First-principles data

According to MACE-MPA-0 (machine-learned potential), Cd3Hg2ZnS6 (#156) has a softest optical mode frequency at q = 0 (negative if unstable) of 21.34 cm-1.
At the r²SCAN-L level, PbS (P63mc) (+1% biaxial strain in the (0001) plane) shows a direction-averaged hole mass m_h (harmonic mean) of 0.475 m_e. Experimentally, unstrained PbS (halite, Fm-3m) has a hole mass of 0.1 m_e (density-of-states).
According to r²SCAN, Cu2HgSnSeS2Te (#8) has a formation energy of -0.31 eV/atom.
According to HSE06, Ru7Si2O12 (C2/c) (remark: doubtful: a missing or small moment may come from starting with too little spin, or none) has a formation energy of -1.03 eV/atom.
At the PBEsol level, NiCuAl2 (#44) shows a theoretical bandgap of 0.00 eV.
At the r²SCAN level, IrCo5Ni (#65) ((100) in-plane biaxial strain of +1%) shows a DOS within ~0.4 eV of E_F of 0.915 states/eV per atom, a spin polarization P close to the Fermi level of -50.12 % and a max. atomic spin moment m_s of 2.019 μB.
According to HSE06, BaCuSO (Pmmm) (-1.5% uniaxial strain along [001]) has a DOS within ~0.2 eV of E_F of 0.194 states/eV per atom, a mean Fermi speed of 7.520 10⁵ m/s, an E_strain of 0.721 meV per atom and a longitudinal stress in uniaxial tension (+) or compression (−) of -0.723 GPa.
According to mBEEF, CoPt2Al2 (Imm2) has a DOS within ~0.2 eV of E_F of 0.547 states/eV per atom.
According to LDA, Cu2TlSe2 (I4/mmm) (remark: doubtful: it includes the strain energy of another functional's geometry) has a formation energy of -0.19 eV/atom. As measured, it has a formation enthalpy of -118.6 kJ/mol (298 K, EMF of cells with a Cu+ solid electrolyte).
According to PBEsol, RbMgBiCl6 (#149) has a θ_D^el of 148.2 K.
At the r²SCAN level, TaCu3Al2 (#194) shows a formation energy of -0.17 eV/atom.
At the r²SCAN+rVV10 level, Mo4SeTe7 (P3m1) (-1.2% biaxial strain in the (0001) plane) shows an E_strain of 3.932 meV per atom and an average in-plane stress (tensile positive) of -2.017 GPa.
At the PET-OMat-S (machine-learned potential) level, FePt2Ga (#123) shows an incompressibility of 137 GPa.
At the r²SCAN level, YVNi2Sn2 (#160) shows a mass per unit volume of 7.245 g/cm3, a mean nearest-neighbour distance of 2.485 Å, an a-axis length of 4.256 Å, a length of lattice vector c of 21.68 Å and a mean distance between the vanadium site and the 4 closest atoms of 2.532 Å.
At the PBEsol level, ZrTi6C2N5 (#8) (-2% [010] uniaxial strain) shows an atomic volume of 9.8 A^3/atom.
According to HSE06, MoW6Al (R-3m) has a softest optical mode frequency at q = 0 (negative if unstable) of 115.7 cm-1.
According to PET-OMat-S (machine-learned potential), Co4Pd3Ni2 (C2/m) (remark: without LO-TO splitting) has a highest Γ-point phonon frequency of 245 cm-1.
According to rigid-ion Morse (force field), ZnAl2SnO6 (#146) (ordered R3 structure with 100% unlike-atom pairs) has an atomic volume of 9.7 A^3/atom.
At the PBEsol level, InAl3N4 (Pm) shows a theoretical lowest direct band-gap energy E_dir of 2.073 eV.
According to v2-sregTM, Mg2LaZnAs3 (#194) (at the lattice parameters of Mg2LaZnP3) has a direction-averaged hole mass m_h (harmonic mean) of 0.225 m_e.
According to MS-PBEl, CrMoB4 (#191) (remark: doubtful) has an atomic volume of 8.3 A^3/atom.
According to LDA, ordered ReSe0.75Te1.25 (#8) has a theoretical bandgap of 0.00 eV.
According to PBEsol, Sr2CuO2ClBr (#107) has an atomic volume of 18.3 A^3/atom.
According to TASK, FeZnSn2O6 (#146) has a DOS within ~0.2 eV of E_F of 0.489 states/eV per atom, a spin polarization P close to the Fermi level of -95.70 % and a max. atomic spin moment m_s of 3.813 μB.